compound & space group & case & functional & remark & result & measured \\
\hline
TiNbCoSi2 & I-4m2 & - & r2SCAN meta-GGA & - & unit cell dimension a 3.726 Å; c 10.99 Å; density 5.571 g/cm3; mean nearest-neighbour distance 2.463 Å; minimum distance from Nb to its nearest neighbors 2.468 Å; maximum first-shell bond length around niobium 2.635 Å & - \\
InAl3P2As2 & R3m & at 2 GPa & GGA-PBEsol & - & ε(0) 11.6 & - \\
BaN2Zr & I-42d, No. 122 & - & PET-OMat-S (machine-learned potential) & - & formation energy from the elements -1.27 eV/atom & - \\
triclinic CaGe2O5 & - & +1% equibiaxial strain in (100) & r2SCAN meta-GGA & - & energy relative to the unstrained structure 2.143 meV/atom; average in-plane normal stress (+ tensile, − compressive) 2.987 GPa & - \\
Ni2SiO4 & Fd-3m & +3% biaxial strain in the (111) plane & PET-OMat-S (machine-learned potential) & without LO-TO splitting & ω_max(Γ) 778 1/cm & unstrained Ni2SiO4 (spinel, Fd-3m): highest zone-centre phonon = 849 cm⁻¹ (Raman) \\
BaCaS3SeSr2 & Pm, No. 6 & - & SG4 & doubtful: it includes the strain energy of another functional's geometry & formation energy from the elements -2.01 eV/atom & - \\
BaCaZnCd & F-43m & - & vdW-DF-cx & - & density of electronic states g(E) within roughly 0.2 eV on either side of the Fermi level 0.781 states/eV per atom; average Fermi velocity 4.044 10⁵ m/s & - \\
NaO6RbTa2 & Fm-3m, No. 225 & lattice parameters set to KNaTa2O6 values & AM05 & - & computed lowest direct bandgap 2.216 eV & - \\
FeNb5 & Cmmm, No. 65 & - & HSE06 hybrid DFT & - & formation energy from the elements 0.20 eV/atom & - \\
AgAlMg2Te4 & I-42m, No. 121 & 1.5 GPa & GGA-PBEsol & - & volume 30.6 Å³ per atom & - \\
LiTiCu4 & F-43m & - & PET-OMAD-S (machine-learned potential) & - & formation energy from the elements -0.01 eV/atom & - \\
AgO4PZn & I-4, No. 82 & - & r2SCAN meta-GGA & - & lowest ω_opt(Γ) (< 0 if imaginary) 76.66 1/cm; orientationally averaged electronic relative permittivity ε_r,∞ 2.901; zero-frequency electronic refractive index (directional average) 1.703; signed birefringence (n_ε − n_ω) -0.011 & - \\
W2GeC & P63/mmc & - & HSE06 hybrid DFT & - & bulk elastic modulus 263 GPa & - \\
Au2K2MgSe4Zn & C222, No. 21 & - & r²SCAN+D3(BJ) & - & reciprocal of the direction-averaged inverse hole effective mass 0.436 mₑ; max. Γ phonon freq. (computed cell) 304.8 1/cm & - \\
Ag2MgSc3 & P4/mmm, No. 123 & lattice parameters set to MgSc3Pd2 values & PET-MAD-S 1.6 (machine-learned potential) & without LO-TO splitting & ω_max(Γ) 290 1/cm & - \\
beta-Cr2O7P2 & - & - & optB88-vdW+U+SOC & not the ground state & computed band-gap energy 2.75 eV & - \\
AlBN2 & P-4m2 & at 2.5 GPa & HSE06 hybrid DFT & - & computed band-gap energy 4.46 eV & - \\
AuSbSn2 & R3m, No. 160 & - & HSE06 hybrid DFT & - & formation energy from the elements 0.03 eV/atom & - \\
I3N2RbSi2 & Pmmn, No. 59 & lattice parameters set to RbC2N2I3 values & GGA-PBEsol & - & density of electronic states g(E) within roughly 0.4 eV on either side of the Fermi level 0.506 states/eV per atom & - \\
Mg3Ni2Rh & P4/mmm, No. 123 & - & r2SCAN meta-GGA & - & formation energy from the elements -0.23 eV/atom & - \\
Zr2Fe & Cmcm & - & GGA-PBEsol & - & volume 17.5 Å³ per atom & Zr2Fe (I4/mcm): volume = 19.01 Å³/atom (diffraction) \\
InSbSc2Te6 & Cm, No. 8 & - & rVV10 & - & volume 32.3 Å³ per atom & - \\
Ca2PdPtH8 & C2/m & - & BLYP & - & volume 11.7 Å³ per atom & - \\
CdMg2SeTe3Zn & Pmm2, No. 25 & - & DFT-LDA & - & volume 29.8 Å³ per atom & - \\
NiPd4 & I4/mmm, No. 139 & uniaxially strained by +1% along [110] & r²SCAN-L & - & computed band-gap energy 0.00 eV & - \\
GaLiPtZr & F-43m, No. 216 & - & optB88-vdW & - & computed band-gap energy 1.32 eV & - \\
BeHSbSr & P3m1, No. 156 & uniaxially strained by +3% along [0001], zero transverse strain & r2SCAN meta-GGA & - & lowest ω_opt(Γ) (< 0 if imaginary) 113.4 1/cm & - \\
Al2AsGaP2 & I-4m2, No. 119 & +4.5% (001) biaxial strain, out-of-plane dimension fixed & GFN1-xTB (tight binding) & - & energy relative to the unstrained structure 36.83 meV/atom; average in-plane normal stress (+ tensile, − compressive) 5.440 GPa & - \\
Ag3BiSe4 & P-43m, No. 215 & - & DFT-LDA & - & formation energy from the elements 0.06 eV/atom & - \\
wolframite InTaO4 & P2/c & - & DD-RSH-CAM+SOC & - & computed band-gap energy 6.61 eV & - \\
double perovskite Sr2AlTaO6 & Fm-3m & - & PET-OMAD-S (machine-learned potential) & - & volume 11.7 Å³ per atom & - \\
Mo4N3 & Cmmm & - & PET-OMAD-S (machine-learned potential) & - & lowest ω_opt(Γ) (< 0 if imaginary) 191.0 1/cm & - \\